First-principles data

Calculations on PbSrTi<sub>2</sub>O<sub>6</sub> [P4mm, No. 99] (in the unit cell of BaSrTi<sub>2</sub>O<sub>6</sub>) with DFT-PBEsol (remark: doubtful) yield a harmonic mean of the directional hole effective masses of 1.488 m0.

With MACE-MPA-0 (machine-learned potential), we obtain for Zn<sub>2</sub>SeTe [P-4m2, No. 115] a softest optical mode frequency at q = 0 (negative if unstable) of 54.78 cm^-1.

Calculations on wurtzite InN [P63mc] (-0.75% biaxial strain in the (11-20) plane) with GFN1-xTB (tight binding) yield a softest optical mode frequency at q = 0 (negative if unstable) of 67.14 cm^-1.

Calculations on CaAl<sub>2</sub>HfO<sub>6</sub> [P4/mmm, No. 123] (in the unit cell of SrAl<sub>2</sub>HfO<sub>6</sub>) with DFT-r2SCAN yield a CBM effective mass of 0.61 m0.

With PBE+D3(BJ), we obtain for TaWTe<sub>8</sub> [P422, No. 89] a volume of 28 A^3/atom.

With SevenNet-0 (machine-learned potential), we obtain for Sc<sub>2</sub>FeBiO<sub>6</sub> [R3, No. 146] an elastic stiffness coefficient c<sub>44</sub> of 58.13 GPa, a Poisson's ratio (Hill) of 0.332, a v<sub>L</sub> (polycrystal) of 6.066 km s⁻¹, a shear sound speed (polycrystalline) of 3.044 km s⁻¹ and a Debye temperature from elastic wave velocities of 436.0 K.

With DFT-PBEsol, we obtain for BiIn<sub>2</sub>GaO<sub>6</sub> [R3, No. 146] a CBM effective mass of 0.57 m0.

Calculations on CdMnZnS<sub>3</sub> [Imm2, No. 44] with PET-OMat-S (machine-learned potential) (remark: not the ground state) yield a G<sub>VRH</sub> of 20.78 GPa and a modulus of elasticity (Hill average) of 55.86 GPa.

Calculations on SnSiO<sub>4</sub> [F-43m, No. 216] with PET-OMat-S (machine-learned potential) yield a volume of 23 A^3/atom.

With DFT-PBEsol, we obtain for TiInO<sub>3</sub> [R3c, No. 161] a formation enthalpy of -2.2 eV/atom.

With DFT-PBEsol, we obtain for rock-salt RbH [Fm-3m, No. 225] a volume of 26 A^3/atom. Experimentally, RbH (Fm-3m) has a volume of 27.50 Å³/atom (diffraction).

With DFT-PBE, we obtain for In<sub>4</sub>NP<sub>2</sub>Sb [P-4m2, No. 115] a volume of 26 A^3/atom.

Calculations on tetragonal NaNbO<sub>3</sub> [P4/mbm, No. 127] (-0.5% biaxial strain parallel to (100)) with DFT-PBEsol yield a CBM effective mass of 0.40 m0.

Calculations on layered Li<sub>2</sub>MnO<sub>3</sub> (+3% biaxial strain parallel to (001)) with DFT (LDA) yield a lattice constant a of 4.978 angstrom, a lattice parameter b of 8.607 angstrom, a c-axis length of 4.867 angstrom, a D<sub>calc</sub> of 3.969 g/cc, a mean NN distance of 1.931 angstrom and a shortest center-to-vertex distance in the O coordination polyhedron of 1.886 angstrom. Experiment gives Li2MnO3 (C2/m) a = 4.917, b = 8.507, c = 5.012 Å (6 K, neutron powder diffraction, on the paper's own axes). Experiment gives unstrained Li2MnO3 (monoclinic, C2/m) a density of 3.9 g/cm³.

Calculations on Ga<sub>2</sub>AlPAs<sub>2</sub> [Imm2, No. 44] with GFN1-xTB (tight binding) yield a volume of 23 A^3/atom.

Calculations on CdZnPt<sub>2</sub>F<sub>12</sub> [P-1, No. 2] (-1.5% biaxial strain parallel to (001)) with PBE+rVV10L yield a theoretical E<sub>gap</sub> of 2.0 eV.

With PET-OMat-S+D3(BJ) (machine-learned potential), we obtain for BiSb<sub>3</sub>S<sub>2</sub>Te<sub>4</sub> [R3m, No. 160] (+1.2% biaxial strain parallel to (001)) a total energy per atom referenced to zero strain of 1.737 meV per atom and a mean in-plane normal stress in the tension-positive convention of 0.784 GPa.

With DFT-r2SCAN, we obtain for TiPb2TaO6 [Fm-3m] a formation enthalpy of -2.4 eV/atom.

Calculations on LaIr3GeSi [P-6m2] with DFT-r2SCAN (remark: doubtful: it includes the strain energy of another functional's geometry) yield an energy relative to the ordered P6/mmm structure of 10.00 meV per atom.

With DFT-r2SCAN, we obtain for ReMoN<sub>2</sub>O<sub>2</sub> [Pc, No. 7] (remark: doubtful: it includes the strain energy of another functional's geometry) a formation enthalpy of -0.9 eV/atom.

Calculations on AlBN2 [P3m1] (-1.2% biaxial strain in the (0001) plane) with DFT-PBE yield a total energy per atom referenced to zero strain of 4.209 meV per atom and a mean in-plane normal stress in the tension-positive convention of -6.755 GPa.

With PBE+D3(BJ), we obtain for tetragonal BiOCl [P4/nmm] (at 6 GPa) a theoretical E<sub>gap</sub> of 2.8 eV. In the lab, BiOCl (P4/nmm) at ambient pressure shows a band gap of 3.46 eV (experimental value quoted from Springer Materials).

With DFT-r2SCAN, we obtain for NbMoNi<sub>6</sub> [P-6m2, No. 187] a formation enthalpy of -0.1 eV/atom.

With WC, we obtain for Cu6SeTe5 [Cm] a density of states within about 0.4 eV of the Fermi energy of 0.384 states/eV per atom.